Simulation summary

| formula | symmetry | case | measured | theory | result |
|---|---|---|---|---|---|
| GeSi3C3Sn | Amm2 | - | - | HSE06 hybrid DFT | average DOS within approximately ±0.4 eV of the Fermi level 0.054 states/eV per atom |
| thulium monosulfide | Fm-3m | - | ordered moment = 4 μB (powder, for Tm, 1.7 K, neutron diffraction) | PBEsol+SOC | highest spin moment of any atom 1.035 μ_B; maximum absolute local orbital moment 1.989 μ_B |
| C2Hf2Ti | C2/m | (100) surface, thickness t = 9.5 Å | - | r2SCAN meta-GGA | average DOS within approximately ±0.2 eV of the Fermi level 0.562 states/eV per atom |
| O6Ti2W | P-31m | (10-10) surface, thickness t = 8.6 Å | - | HSEsol | highest spin moment of any atom 0.697 μ_B |